Computed values

monoclinic Pt$_6$ScY$_2$Ca$_3$ (C2, #5) by HSE => volume 21.9 Å³ per atom
tetragonal Bi$_2$Co$_2$VTi (P$\bar{4}$m2, #115), at the lattice parameters of TiVCo$_2$Sb$_2$ by PET-OMat-S (machine-learned potential) => lowest optical phonon at the zone centre (negative if imaginary) 59.42 cm⁻¹
BaMgS2O8 (P-3m1) by MACE-MPA-0 (machine-learned potential) => volume 14.9 Å³ per atom
rhombohedral Zn$_5$Cd$_2$Te$_7$ (R3m, #160) by GGA-PBEsol => mean electron effective mass 0.08 electron masses
RbLiTlSb (R3m) by AM05 => lowest optical phonon at the zone centre (negative if imaginary) 54.14 cm⁻¹
Al2ZrO5 (Cmcm), +1% biaxial strain in the (001) plane by GGA-PBEsol => lowest optical phonon at the zone centre (negative if imaginary) 93.14 cm⁻¹, mean electronic relative permittivity 3.711, long-wavelength refractive index (mean over directions) 1.927
orthorhombic Pt$_3$CoSi$_8$ (Cmmm, #65) by optB86b-vdW => formation energy -0.42 eV per atom
tetragonal Na$_2$KCsTe$_2$ (P4mm, #99) by PET-OMat-S (machine-learned potential) => elastic constant C44 6.18 GPa, Poisson's ratio (Hill average) 0.293, longitudinal speed of sound in a polycrystal 2.719 km/s, transverse speed of sound in a polycrystal 1.472 km/s, elastic Debye temperature 144.2 K
orthorhombic Zn$_2$AgMg (Cmmm, #65) by BEEF-vdW => volume 17.7 Å³ per atom
tetragonal SnAuNi (I4/mmm, #139), uniaxially strained by +1.5% along [100] by GGA-PBEsol => lowest optical phonon at the zone centre (negative if imaginary) 55.65 cm⁻¹
orthorhombic GaScN$_2$ (Pmn2$_1$, #31) by HSE => theoretical band gap 3.73 eV
rhombohedral Al$_5$N$_2$P$_2$As (R3m, #160) by r2SCAN+SOC => formation energy -0.69 eV per atom
cubic PdAuTi$_6$ (Pm$\bar{3}$, #200) by WC => theoretical band gap 0.00 eV
BeHgMg₂Te₄ (R3m, no. 160) by evGW0@PBEsol => theoretical smallest direct gap 1.722 eV
trigonal InSbCl$_6$ (P312, #149) by HSE06+D3 => volume 29.6 Å³ per atom
CoAlGe (P4/nmm), +1% biaxial strain in the (110) plane by r²SCAN => net magnetic moment 0.20 μB per atom
trigonal Pt$_3$Se$_4$Te$_2$ (P3m1, #156), uniaxially strained by +0.8% along [11$\bar{2}$0] by rVV10 => lowest optical phonon at the zone centre (negative if imaginary) 28.86 cm⁻¹
cubic CuAuTiMg (F$\bar{4}$3m, #216) by TM => theoretical band gap 0.00 eV
Cu3Au-type InNi$_3$, uniaxially strained by -1.2% along [001] by GGA-PBEsol (remark: without LO-TO splitting) => highest zone-center phonon frequency 260 cm⁻¹
orthorhombic Zn$_2$MgSe$_3$ (Pmn2$_1$, #31) by PET-MAD-S 1.6 (machine-learned potential) => shear modulus (Hill average) 24.80 GPa, Young's modulus (Hill average) 64.79 GPa, Poisson's ratio (Hill average) 0.306, longitudinal speed of sound in a polycrystal 4.421 km/s, transverse speed of sound in a polycrystal 2.336 km/s, elastic Debye temperature 270.0 K
tetragonal AlTi$_2$ZrB (P4/mmm, #123) by GGA-PBEsol => bulk modulus 132 GPa
2H-WSe$_2$, (0001) in-plane biaxial strain of +1.5% by PBEsol on HSE06 bands with spin–orbit coupling (remark: doubtful) => electron mobility at 300 K (mean over directions) 260.1 cm²/(V s), electron mobility at 300 K (in the strained plane, on average) 388.4 cm²/(V s) [experiment: unstrained WSe2 (P63/mmc): electron mobility 100 cm²/(V s)]
NSe2O (P-1) by PET-OMat-S+D3(BJ) (machine-learned potential) => volume 18.1 Å³ per atom
trigonal WTa$_2$SiC$_4$ (P3m1, #156), (0001) in-plane biaxial strain of +0.8% by r²SCAN => density of states within about 0.2 eV of the Fermi level 0.471 states/eV per atom, energy relative to the unstrained cell 1.806 meV/atom, mean in-plane stress, positive in tension 2.607 GPa
tetragonal CoAg$_2$Ba$_2$O$_2$Se$_2$ (I4/mmm, #139) by HSE => net magnetic moment 0.33 μB per atom
tetragonal Ag$_3$ScY$_2$ (P4/mmm, #123) by r²SCAN => resistivity times mean free path, ρλ (along c) 14.08 10⁻¹⁶ Ω m²
monoclinic ScSb$_3$Se$_4$Te$_2$ (Pm, #6) by rev-vdW-DF2 => formation energy -0.53 eV per atom
RaSnCl6 (R-3) by GGA-PBEsol => volume 26.4 Å³ per atom
hexagonal GaInLu (P$\bar{6}$m2, #187) by HSE => lowest optical phonon at the zone centre (negative if imaginary) 41.15 cm⁻¹
triclinic Au$_2$InAsS$_4$ (P1, #1) by r²SCAN => volume 26.3 Å³ per atom
tetragonal PtS (P4$_2$/m, #84), (001) in-plane biaxial strain of -0.75% by r²SCAN => volume 17.1 Å³ per atom [experiment: unstrained PtS (P42/mmc): volume 18.36 Å³/atom (diffraction)]
orthorhombic Co$_2$Nb (Immm, #71) by SOGGA => net magnetic moment 0.50 μB per atom